PET-OMat-S (machine-learned potential) predicts that Nb2MnAu9 intermetallic (space group #123) has a G_VRH of 18.02 GPa, a Young's modulus (Voigt–Reuss–Hill average) of 51.77 GPa, an elastic stiffness coefficient c11 of 149.2 GPa, an elastic stiffness coefficient c12 of 128.5 GPa, an elastic stiffness coefficient c13 of 126.5 GPa and an elastic stiffness coefficient c33 of 152.7 GPa. HSEsol gives Zn3STe2 (space group #156) (+1% [1-100] uniaxial strain, lateral dimensions fixed) a calculated bandgap energy of 1.1 eV. PET-MAD-S 1.6 (machine-learned potential) gives strontium silver arsenide (SrAgAs) (space group #194) a Debye temperature ΘD from the average sound velocity of 267.4 K. As measured, SrAgAs (P63/mmc) has a Debye temperature of 220 K (single crystal, calorimetric, low-temperature Cp/T fit with T^3 and T^5 terms). r²SCAN gives NiAg (space group Pmma) (spins alternating (010) planes) an electronic density of states near the Fermi level (within about 0.4 eV) of 1.274 states/eV per atom and a largest atomic spin magnetic moment of 0.434 Bohr magnetons. r²SCAN predicts that molybdenum sesquisulfide (Mo2S3) (space group #11) (+0.75% biaxial strain parallel to (001)) has a maximum distance from Mo to its first-shell neighbors of 2.848 Å and a strain along the (001) plane normal of -0.603 %. r²SCAN+D3(BJ) gives SbTeSe4 (space group #15) (-0.75% biaxial strain parallel to (001)) a volume per atom of 27 Å3/atom. GGA-PBEsol gives ZrSiC2 (space group #186) an electron effective mass of 0.21 m₀. GGA-PBEsol predicts that WCo4Au4 (space group Cm) has a net spin moment of 0.4 μB/atom. LDA (VWN) gives Sc2TiCu intermetallic (space group #123) (-1.5% [001] uniaxial strain, lateral dimensions fixed) an electronic density of states near the Fermi level (within about 0.2 eV) of 1.165 states/eV per atom and an average Fermi velocity of 2.415 10⁵ m/s. GGA-PBEsol gives Fe5MnPt6 (space group Immm) (remark: not the ground state) a density of 15.40 g/cm³, an average nearest-neighbor distance of 2.636 Å, an a-axis length of 3.815 Å, a b-axis length of 7.428 Å, a length of lattice vector c of 11.45 Å and a mean bond length between the Mn site and its 12 nearest neighbours of 2.691 Å. PBEsol+SOC gives vanadium cobalt germanide (VCo2Ge) (space group #225) a calculated bandgap energy of 0.0 eV. rigid-ion Morse (force field) predicts that Zn4SnGeO8 (space group C2/m) has a bulk modulus B0 of 167 GPa.